Computed values

formula & symmetry & case & functional & calculated smallest direct band-gap energy E$_{g}$,dir [eV] & experimental value \\
\hline
rhombohedral CuSiO$_{3}$·H$_{2}$O & #148 & - & B3LYP & 4.11 & band gap = 3.8 eV (rhombohedral dioptase, hexahydrate, powder, 300 K, UV-VIS reflectance) \\
alpha-Cs$_{3}$Sb$_{2}$Cl$_{9}$ & #150 & after r2SCAN+rVV10 structural relaxation & HSE06 hybrid DFT & 2.99 & Cs3Sb2Cl9 (orthorhombic beta phase, Pnma): optical gap = 2.98 eV (UV-vis diffuse reflectance) \\
tetragonal SrC$_{2}$ & - & - & DFT-LDA & 2.16 & - \\
Heusler Ru$_{2}$HfSn & - & - & HSE06, corrected for spin-orbit coupling & 0.38 & - \\
cubic Lu$_{2}$O$_{3}$ & - & - & r2SCAN meta-GGA & 4.10 & band gap = 5.8 eV (cubic) \\
triclinic Cs$_{2}$In$_{2}$(Te$_{4}$O$_{10}$)(TeO$_{3}$)$_{2}$ & #2 & - & HSE06, corrected for spin-orbit coupling & 4.47 & - \\
monoclinic GaCl$_{3}$ & #12 & - & HSEsol & 5.75 & - \\
TlInP2Se6 & P-1 & on the r2SCAN+rVV10 structure & HISS & 2.60 & - \\
orthorhombic BaLa$_{2}$In$_{2}$S$_{7}$ & #55 & - & HSEsol & 2.08 & - \\
cubic CdF$_{2}$ & - & - & B3LYP & 5.84 & smallest direct gap = 8.7 eV \\
beta-K2SO4-type Ba$_{2}$SiO$_{4}$ & - & structure from r2SCAN relaxation & r²SCAN0 & 7.53 & - \\
α-GeSe & - & - & r²SCAN+rVV10 & 1.03 & smallest direct gap = 1.21 eV (orthorhombic layered, 300 K, photoreflectance) \\